DFT results

Cs₃In₃P₂ (R3̄m) was studied in r2SCAN, where its lattice constant a equals 6.065 Å, its lattice constant c equals 25.41 Å, its density equals 4.955 g/cm³ and its mean distance to the nearest neighbour equals 3.154 Å.
V₅CoSi₂ (P4̄m2) (+3.6% uniaxial strain parallel to [110]) was studied in r2SCAN, where its lattice constant a equals 4.669 Å, its lattice constant c equals 4.607 Å, its density equals 6.121 g/cm³, its mean distance to the nearest neighbour equals 2.383 Å, its shortest distance from Si to its first shell of neighbours equals 2.571 Å and its longest distance from Si to its first shell of neighbours equals 2.645 Å.
Within r2SCAN, ZrCo₆Ge₄Si₂ (P6̄m2) ((0001) biaxial strain, ε = +1%) is found to have a lattice constant a of 5.025 Å, a lattice constant c of 7.554 Å, a density of 7.958 g/cm³, a mean distance to the nearest neighbour of 2.399 Å, a shortest distance from Zr to its first shell of neighbours of 2.576 Å and a longest distance from Zr to its first shell of neighbours of 3.143 Å.
Sn9Ge3Si8 (C2) (-1% uniaxial strain along [001]) was studied in r2SCAN, where its lattice constant a equals 5.998 Å, its lattice constant b equals 30.04 Å, its lattice constant c equals 5.921 Å, its density equals 4.703 g/cm³, its mean distance to the nearest neighbour equals 2.544 Å and its shortest distance from Si to its first shell of neighbours equals 2.443 Å.
Hf₂InC MAX phase (-2% uniaxial strain parallel to [11̄00]) was studied in r2SCAN, where its lattice constant a equals 3.264 Å, its lattice constant c equals 14.84 Å, its density equals 11.60 g/cm³, its mean distance to the nearest neighbour equals 2.460 Å, its shortest distance from C to its first shell of neighbours equals 2.237 Å and its longest distance from C to its first shell of neighbours equals 2.263 Å. As measured, unstrained Hf2InC (P63/mmc) has a = 3.31 Å (powder, X-ray diffraction) and a density of 11.57 g/cm³ (theoretical density from lattice parameters).
Fe₆Mg₂SnPb₃ (Imm2) (pressurized to 9 GPa) was studied in r2SCAN, where its lattice constant a equals 5.237 Å, its lattice constant b equals 8.858 Å, its lattice constant c equals 9.051 Å, its density equals 8.890 g/cm³, its mean distance to the nearest neighbour equals 2.616 Å and its mean distance from the Mg site to its 6 nearest neighbours equals 2.617 Å.
RuIr3O8 (Immm) was studied in r2SCAN, where its lattice constant a equals 6.324 Å, its lattice constant b equals 6.364 Å, its lattice constant c equals 6.367 Å, its density equals 10.44 g/cm³, its mean distance to the nearest neighbour equals 1.961 Å and its shortest distance from Ir to its first shell of neighbours equals 1.961 Å.
Within HSE06, La₂YIn₃S₆ (C2/m) ((010) biaxial strain, ε = +0.75%) is found to have a lattice constant a of 7.259 Å, a lattice constant b of 12.41 Å, a lattice constant c of 7.894 Å, a density of 4.433 g/cm³, a mean distance to the nearest neighbour of 2.898 Å and a shortest distance from S to its first shell of neighbours of 2.757 Å.
SmOF (R3̄m) was studied in PBEsol, where its lattice constant a equals 3.874 Å, its lattice constant c equals 19.24 Å, its density equals 7.386 g/cm³ and its mean distance to the nearest neighbour equals 2.340 Å. Experiment gives it a = 3.907, c = 19.45 Å (rhombohedral, hexagonal axes). Experiment gives SmOF (phase not stated) a density of 7.17 g/cm³.
Within r2SCAN, Ra₂LaOsO₆ (Fm3̄m) is found to have a lattice constant a of 8.682 Å, a density of 8.903 g/cm³, a mean distance to the nearest neighbour of 2.238 Å, a shortest distance from Os to its first shell of neighbours of 1.981 Å and a longest distance from Os to its first shell of neighbours of 1.981 Å.
TiMoPtSi₃ (Amm2) (+1.2% uniaxial strain parallel to [001]) was studied in PBEsol, where its lattice constant a equals 3.271 Å, its lattice constant b equals 4.003 Å, its lattice constant c equals 13.15 Å, its density equals 8.160 g/cm³, its mean distance to the nearest neighbour equals 2.519 Å and its shortest distance from Pt to its first shell of neighbours equals 2.364 Å.
Within r2SCAN, CuInSi₂O₆ (R3) is found to have a lattice constant a of 4.802 Å, a lattice constant c of 14.68 Å, a density of 5.616 g/cm³ and a mean distance to the nearest neighbour of 1.829 Å.